Simulation summary

According to PBEsol, the band of the C-H stretch of CH bonded to three C (one mode per cell) at the reacting site before the step C-H* + HfCl4 → C-HfCl3* + HCl on diamond (111) face with all top-layer carbon atoms singly terminated by hydrogen (simulation cell of 0.9 nm²) (remark: not checked against measurements; rough, from few k-points) has an infrared intensity per cell, sum of the two in-plane polarizations of 0.0 km/mol.
According to r2SCAN, a Zn atom (bonded to 4 O; 2.61 Å from the defect) at interstitial H (charge -1; as a hydroxyl; nearest metals Ga at 2.4 Å, Zn at 2.6 Å, Zn at 2.8 Å, In at 2.9 Å and Ga at 3.0 Å) in amorphous In-Ga-Zn oxide (In:Ga:Zn = 4:2:3) (remark: such values missed their lab check; a learned potential made the glass; metals trap two of the electrons, and in HSE06 such forms are almost never as stable as charge +1) has a zinc-67 quadrupolar coupling C_Q of 18.3 MHz and an EFG asymmetry parameter η of 0.71.
According to transition-state theory on optB88-vdW//r²SCAN+rVV10, the reaction MoCp2H2 → MoH(C5H5)2* + H* (MoCp2H2 = bis(cyclopentadienyl)dihydridomolybdenum) at a full inhibitor layer of acetic acid (bound by AcOH → C2H3O2* + ½ H2; 7.4 per nm²), less one molecule per cell, on bare tungsten(110) (1.48 nm² periodic slab, gas held at 10 Pa) (remark: not checked against measurements; from a constrained structure, not a true saddle; its electronic state is in doubt; the inhibitors move aside, over an unknown barrier; with estimated vibrations) has a log k (base 10, k in s⁻¹) for the surface reaction from the adsorbed state at 250 °C of -19.2.
Experiment gives SrCo2Si2 (I4/mmm) a = 3.974 Å (powder X-ray diffraction). At the r2SCAN level, ThCr2Si2-type SrCo₂Si₂ shows a lattice parameter along the a axis of 3.904 Å and a c-axis lattice parameter of 10.853 Å.
At the ωB97M-V/SMD//B3LYP-D4 level, the second intermediate minimum on the reaction profile for Si–N scission by OH⁻ in the water-solvated silicon nitride model cluster Si(NH₂)₃-NHSiH₃ (3 further explicit waters, etchant at 1 mol/L, associative path; at this point: adduct) shows a Si-N Wiberg bond order (bond to the leaving group) of 0.33, a partial charge on the central Si from IAO population analysis of 1.72 e, an intrinsic atomic orbital (IAO) charge of the departing nitrogen of -0.97 e and a Wiberg bond index (WBI) for the new Si-O bond of 0.60.
According to r²SCAN ΔSCF on r²SCAN+rVV10 geometries, a surface Ru atom (bonded to 8 Ru; level with the surface's top heavy atom; one of 8 alike) of clean (101̄0) surface of ruthenium has a Ru 3d5/2 core-electron binding energy (CEBE) from EF on a scale anchored to one measured line of 279.51 eV, a Ru 3d5/2 core-level shift with respect to the substrate line of -0.48 eV, a Ru 3d5/2 core-level shift excluding final-state screening, relative to the same line of the substrate of -0.36 eV and a relaxation contribution to the Ru 3d5/2 chemical shift with respect to the substrate peak of -0.12 eV.
According to DD-PBE0, a +2 charged peroxide defect (self-trapped holes) in amorphous InGaZnO₄ (on atoms within a few Å of an O site at the top of the valence band, originally bonded to Zn at 1.97 Å, Ga at 1.99 Å, In at 2.13 Å, Zn at 2.16 Å) (remark: a learned potential made the glass; not checked against measurements, and a related check on crystals missed; a single hole may be bound too weakly; one site in one model) has an effective U of the defect of -1.26 eV.
According to B3LYP-D4/C-PCM with no outer waters, aqueous [Pb(C3H4N2)(H2O)3]²⁺ (distorted seesaw, singlet, ligand bound by 1 ring N, protonated at ring N; ligand, in any protonation state: imidazole) has a highest harmonic vibrational frequency of 3827 cm-1.